| Crystal | Symmetry | System | Functional | Remark | Result | lab value |
|---|---|---|---|---|---|---|
| gallium aluminum oxide GaAlO$_{3}$ | Cm, no. 8 | +1.5% biaxial strain in the (001) plane | PBE | doubtful: it includes the strain energy of another functional's geometry | energy relative to the unstrained structure -2.221 meV atom⁻¹ | - |
| W2Mo2S7Se | Pm | - | MACE-MPA-0+D3(BJ) (machine-learned potential) | - | wavenumber of the lowest-lying optical phonon at the Brillouin zone centre (negative if imaginary) 25.26 1/cm | - |
| TiW | Pm-3m | -1.2% uniaxial strain along [111] | PBE | without LO-TO splitting | highest optical phonon frequency at Γ 243 1/cm | - |
| In4AlP3As2 | R3m | - | PBE | doubtful: the gap is so narrow that the bands may be inverted | directionally averaged hole effective mass (harmonic mean) 0.084 mₑ | - |
| half-Heusler titanium nickel stannide | - | +2.25% biaxial strain in the (001) plane, other dimensions held | rev-vdW-DF2 | - | energy relative to the unstrained structure 15.44 meV atom⁻¹; direction-averaged in-plane stress σ$_{ip}$ (positive for tension) 5.903 GPa | - |
| GeSiO$_{4}$ | I4$_{1}$md, no. 109 | +0.5% biaxial strain in the (001) plane | rigid-ion Morse (force field) | - | energy relative to the unstrained structure 0.611 meV atom⁻¹; direction-averaged in-plane stress σ$_{ip}$ (positive for tension) 2.168 GPa | - |
| simple cubic germanium | - | - | PBE | - | cell volume per atom 20 Å³/atom | Ge (Fd-3m): volume = 22.63 Å³/atom (diffraction) |
| Mn$_{2}$SeTe | P2/m, no. 10 | - | PBEsol+U | - | largest atomic spin magnetic moment 4.542 μB | - |
| t-zirconium(IV) oxide | - | -1.5% uniaxial strain along [110] | GW (G0W0@PBE) | - | computed direct band gap 5.633 eV | ZrO2 (tetragonal, P42/nmc): smallest direct gap = 5.87 eV (film, nanostructure, 5 nm layers in Al2O3 nanolaminate, Al2O3 absorption subtracted, optical transmission and reflection) |
| Mn$_{4}$C$_{2}$AsCl | P$\bar{6}$m2, no. 187 | - | r²SCAN | - | cell volume per atom 12 Å³/atom | - |
| NaNiSiO$_{4}$ | P2$_{1}$2$_{1}$2$_{1}$, no. 19 | - | PBE+U | - | largest atomic spin magnetic moment 2.150 μB | - |
| C15 NaPt$_{2}$ | Fd$\bar{3}$m, no. 227 | - | PBE | - | ρ 12.62 g cm⁻³; mean nearest-neighbour (NN) spacing 2.833 Å; a-axis lattice constant 7.576 Å; average Na-site bond length (16 nearest neighbors) 3.176 Å | a = 7.48 Å (C15 Cu2Mg type) |
| tin(IV) oxide | - | sheet | r²SCAN | doubtful | E$_{vac}$ − E$_{CBM}$ 5.2 eV | - |
| tungsten titanium silicide W$_{2}$TiSi$_{3}$ | Cm, no. 8 | - | r²SCAN | - | cell volume per atom 15 Å³/atom | - |
| hafnium tungsten vanadium nitride HfW$_{2}$VN$_{2}$ | P4mm, no. 99 | - | r²SCAN | - | density of states within about 0.2 eV of the Fermi energy 0.400 states/eV per atom | - |
| zinc gallium aluminum oxide Zn$_{3}$GaAlO$_{6}$ | R3m, no. 160 | - | PBE | - | CBM effective mass 0.24 mₑ | - |